Simulation summary

With GGA-PBEsol, we obtain for SrZrBi₂ in R3̄m a mean atomic volume of 31 Å³/atom.
With MEAM (force field), we obtain for Fe₇Co₄Ni₃ in P4/mmm (P = 16 GPa) a mean atomic volume of 11 Å³/atom.
With GGA-PBEsol, we obtain for InAl₃PAs₃ in Pm (uniaxial [001] strain of -1.6%) a mean atomic volume of 23 Å³/atom.
With r²SCAN, we obtain for GaAlB₂N₄ in Amm2 (uniaxial [100] strain of +2%) a mean atomic volume of 8 Å³/atom.
Calculations on InGaAlSb₃ in Cm with PET-OMAD-S+D3(BJ) (machine-learned potential) yield a mean atomic volume of 30 Å³/atom.
With r2SCAN+D4, we obtain for RbLiFBr in R3m a mean atomic volume of 22 Å³/atom.
Calculations on PtSeTe in P3m1 with DFT-LDA yield a mean atomic volume of 21 Å³/atom.
Calculations on In₇P₅As₂ in Imm2 (Imm2 site ordering, fraction of unlike pairs = 43%) with GFN1-xTB (tight binding) yield a mean atomic volume of 27 Å³/atom.
With DFT-LDA, we obtain for TaNbP2 in C2 (-1% biaxial strain in the (010) plane) a mean atomic volume of 15 Å³/atom.
Calculations on Ba₂TiNbO₆ in P4/mmm with GGA-PBEsol yield a mean atomic volume of 13 Å³/atom.
Calculations on CaCd₂P₂ in P3̄m1 (-1% biaxial strain parallel to (0001)) with PET-OMat-S (machine-learned potential) yield a mean atomic volume of 22 Å³/atom. In the lab, unstrained CaCd2P2 (P-3m1) shows a volume of 22.28 Å³/atom (diffraction).
Calculations on zinc metasilicate (ZnSiO₃) in C2/m (uniaxial [010] strain of +2%) with rigid-ion Morse (force field) (remark: doubtful: it relaxed to a cell whose proportions differ from the given one's by over 8%) yield a mean atomic volume of 11 Å³/atom. Experiment gives unstrained ZnSiO3 (C2/c) a volume of 11.05 Å³/atom (diffraction).
With GFN1-xTB (tight binding), we obtain for ordered InP₀.₄As₀.₆ in R3m a mean atomic volume of 27 Å³/atom.
With rVV10, we obtain for HfSSe in P3m1 (uniaxial [112̄0] strain of +2%) a mean atomic volume of 25 Å³/atom.
Calculations on Ta₂AlNi in Pmm2 (P = 8 GPa) with GGA-PBEsol yield a mean atomic volume of 15 Å³/atom.
With EAM (force field), we obtain for PtCu3Al8 in C222 a mean atomic volume of 16 Å³/atom.